According to DFT-PBEsol, metacinnabar (HgS) has an average volume per atom of 25 Å^3/atom. Measurements on HgS (F-43m) find a volume of 25.05 Å³/atom (diffraction).
According to DFT-PBEsol, B2 RuAl has a lattice constant a of 2.976 Å, a density ρ of 8.068 g/cm3, a ⟨d<sub>NN</sub>⟩ of 2.577 Å and an average distance between Al and its 8 nearest neighbours of 2.577 Å. In experiments on RuAl (Pm-3m), a = 2.992 Å (diffraction) and the density is 7.95 g/cm³ (B2).
According to DFT-PBEsol, ZrSc<sub>3</sub>Ru<sub>4</sub> intermetallic in Im-3m has a formation enthalpy of -0.6 eV atom⁻¹.
According to r2SCAN+D4, AlB<sub>2</sub>P<sub>2</sub>As in I-4m2 has a calculated min. direct gap of 0.917 eV.
At the DFT-PBEsol level, B<sub>3</sub>As<sub>2</sub>N in P3m1 shows a density ρ of 4.915 g/cm3, a ⟨d<sub>NN</sub>⟩ of 1.823 Å, a lattice constant a of 3.156 Å, a cell length c of 7.688 Å and an average nearest-neighbor distance at the 4-coordinate N site of 1.806 Å.
According to DFT-PBEsol, AgCu<sub>2</sub>In intermetallic in P-6m2 has a DOS near E<sub>F</sub> (about ±0.2 eV) of 0.338 states/eV per atom, a Drude ħω_p (rms average over x, y and z) of 7.878 eV, an ab-plane unscreened plasma frequency of 8.145 eV, a Drude plasma energy ħω_p along the c axis of 7.313 eV, a ρ<sub>0λ</sub> averaged over transport directions of 9.055 10⁻¹⁶ Ω m² and a ρ<sub>0λ</sub> within the basal plane of 8.535 10⁻¹⁶ Ω m².
According to PET-OMAD-S (machine-learned potential), ScCu intermetallic in Pm-3m (using the ScAu cell parameters) has an incompressibility of 56 GPa.
At the DFT-PBEsol level, tantalum titanium carbide (TaTiC<sub>2</sub>) in P-4m2 shows a formation enthalpy of -0.2 eV atom⁻¹.
According to DFT-PBEsol, lutetium yttrium oxide (LuYO<sub>3</sub>) in P3m1 has an average volume per atom of 13 Å^3/atom.
At the DFT-PBEsol level, W<sub>2</sub>Ta intermetallic in I4/mmm shows a density ρ of 18.72 g/cm3, a ⟨d<sub>NN</sub>⟩ of 2.743 Å, a lattice constant a of 3.182 Å, a cell length c of 9.613 Å and an average nearest-neighbor distance at the 8-coordinate Ta site of 2.782 Å.
According to WC, NbWC2 in P-6m2 has an average volume per atom of 11 Å^3/atom.
At the DFT-PBEsol level, CaAgTeF in P4/nmm shows a VRH shear modulus G of 26.36 GPa, a Hill-averaged Young's modulus of 68.99 GPa, a c<sub>11</sub> of 102.0 GPa, a c<sub>12</sub> of 41.50 GPa and a c<sub>13</sub> of 45.29 GPa.
According to DFT-r2SCAN, B2 RuGa (using the RuAl cell parameters) has a DOS near E<sub>F</sub> (about ±0.2 eV) of 0.829 states/eV per atom and a mean carrier speed at the Fermi energy of 5.093 10⁵ m/s.
At the DFT-PBEsol level, B2 LuMg in Pm-3m shows a c<sub>44</sub> of 50.34 GPa and a ν<sub>H</sub> of 0.263.
At the MEAM (force field) level, hexagonal close-packed Y (+1% (0001) biaxial strain) (remark: without LO-TO splitting) shows a highest Γ-point phonon frequency of 137 cm⁻¹.
At the DFT-r2SCAN level, zirconium titanium germanide (ZrTiGe) in R3m shows a formation enthalpy of -0.3 eV atom⁻¹.